PBEsol gives Ca4GeN4 (P2_1/c, monoclinic) a lattice constant a of 9.174 Å, a lattice constant b of 5.993 Å, a lattice constant c of 11.04 Å and a β of the conventional cell of 116.3 °. In experiments on it, a = 9.282, b = 6.043, c = 11.161 Å (on the paper's own axes). PBE gives a phosphorus atom occupying a silicon lattice site (site 1 of 5) in SnSi5C6 (P3m1, trigonal) (1/15 substitution) (remark: doubtful) a net spin moment of the cell of 0.250 μB and a largest spin moment on one atom of 0.024 μB. LDA predicts that a (11-20)-oriented Li3Sb surface (P6_3/mmc, hexagonal) (11.4 Å thick layer) has a mean distance to the nearest neighbour of 2.615 Å, a distance between the film's outermost nuclei of 9.212 Å and a shortest distance between two atoms of 2.553 Å. r2SCAN+D3(BJ) predicts that a freestanding sheet of rhombohedral Bi2Se3 (3L) has an electron affinity of 5.06 eV. SevenNet-0 (machine-learned potential) predicts that a bismuth atom occupying a germanium lattice site in GeSi2 (P-3m1, trigonal) (+1% biaxial strain in the (0001) plane (cubic {111}), 1 in 8 substituted) has a substitution energy of 1.16 eV. LDA predicts that CdNi2Br6 (C2/m, monoclinic) has a hole mass (harmonic mean over directions) of 1.396 m_e and a largest spin moment on one atom of 1.329 μB. PBE0@PBE predicts that Cs2Se3 (Cmc2_1, orthorhombic) has a calculated band gap of 2.29 eV. rev-vdW-DF2 predicts that a freestanding sheet of WMoO6 (Pmn2_1, orthorhombic) (2L) has an ionization energy of 8.37 eV. r2SCAN+D3(BJ) predicts that an iodine atom occupying a tellurium lattice site (3-fold site) in α-Sb2Te3 (1/21 substitution) has a lattice constant a of 4.319 Å, a mean distance from the doped site to its 3 nearest neighbours of 3.252 Å and a change in volume per atom of 0.488 %. HSE06@PBE gives a (010)-oriented GeSiO4 surface (Cmmm, orthorhombic) (12.3 Å thick layer) a calculated band gap of 4.20 eV. PBE gives a (110)-oriented vacancy-ordered double perovskite Cs2PbCl6 surface (7.7 Å thick layer) a mean distance to the nearest neighbour of 2.796 Å, a distance between the film's outermost nuclei of 7.164 Å and a shortest distance between two atoms of 2.543 Å. r2SCAN+rVV10 gives WN (P6_3/mmc, hexagonal) a density of states within about 0.4 eV of the Fermi level of 0.307 states/eV per atom. PBE gives a (11-20)-oriented InAlN2 surface (P3m1, trigonal) (5.0 Å thick layer) an ionization energy of 5.12 eV. PBEsol gives the (010) surface of WGeSi (Cm) (6.9 Å film) a work function of 4.41 eV. LDA predicts that a freestanding sheet of GeBiSbSe4 (R3m, rhombohedral) (1-layer) (remark: doubtful) has an electron affinity of 5.18 eV. PBE gives a (001)-oriented β-FeB surface (7.9 Å thick layer) a work function of 4.75 eV. In experiments on FeB (Pnma), the work function is 3.6 eV. PBEsol gives a titanium atom occupying an antimony lattice site (site 1 of 3) in a sheet of BiSb3Se6 (1/6 substitution) a substitution energy of -1.80 eV. PET-OMat-S (machine-learned potential) gives PtAuSn6Ge2 (P1, triclinic) a bulk modulus of 55 GPa. PBE gives ScS (R-3m, rhombohedral) (biaxially strained by +3% in the (111) plane) a density of states within about 0.4 eV of the Fermi level of 0.554 states/eV per atom. LAK predicts that a neutral antimony-site vacancy in zinc-blende AlSb (32-site supercell, μ_Al at the Al-rich limit) (remark: doubtful: it includes the strain energy of another functional's geometry) has a defect formation energy of 3.53 eV. LDA gives ScInGe2Sb2Te8 (R3m) a volume of 28.7 Å³/atom. MS2 gives the (001) surface of rock-salt SnSe (Fm-3m) (8.9 Å film) an ionization energy of 4.06 eV. Experiment gives SnSe (orthorhombic (GeS-type, Pnma)) an ionisation energy of 4.92 eV ((100) face, XPS secondary cut-off). PBE predicts that the (010) surface of InSe (Pnnm) (22.2 Å film) has a mean distance to the nearest neighbour of 2.701 Å, a distance between the film's outermost nuclei of 19.32 Å and a shortest distance between two atoms of 2.681 Å. PBEsol+D3(BJ) predicts that a (010)-oriented HgZn3S4 surface (Cm, monoclinic) (7.7 Å thick layer) has an electron affinity of 4.10 eV. LDA predicts that a sheet of PdAs2 (I4/mmm) (2 layers) has a work function of 4.82 eV. PBE predicts that BaZn2Ga2 (P4/nmm) has a lattice constant a of 4.516 Å, a lattice constant c of 11.12 Å, a density of 5.966 g/cm³, a mean distance to the nearest neighbour of 2.832 Å and a shortest distance between two atoms of 2.659 Å. PBEsol gives a (010)-oriented AgAu2 surface (Immm, orthorhombic) (4.1 Å thick layer) a surface energy of 1.21 J/m2. r2SCAN gives the (010) surface of PtPdSi2 (Pmn21) (16.7 Å film) a density of states within about 0.2 eV of the Fermi level of 0.342 states/eV per atom. MACE-MPA-0 (machine-learned potential) gives Zn4TeSe3 (P-43m, cubic) a longitudinal speed of sound in a polycrystal of 4.047 km/s, a transverse speed of sound in a polycrystal of 2.144 km/s and an elastic Debye temperature of 243.2 K. PBE+U gives stannite-type Cu2CdSnSe4 a calculated widest gap near the Fermi level of 0.526 eV and a calculated gap between filled and empty levels of 0.000 eV. Measurements on Cu2CdSnSe4 (I-42m) find a band gap of 0.96 eV. LDA gives a neutral hydrogen interstitial in MnPS3 (C2/m, monoclinic) (supercell of 30 atoms) (remark: doubtful) a net spin moment of the cell of 0.015 μB and a largest spin moment on one atom of 3.917 μB. PBEsol gives a (11-20)-oriented CuPt-ordered In2AsSb surface (4.5 Å thick layer) an electron affinity of 3.71 eV.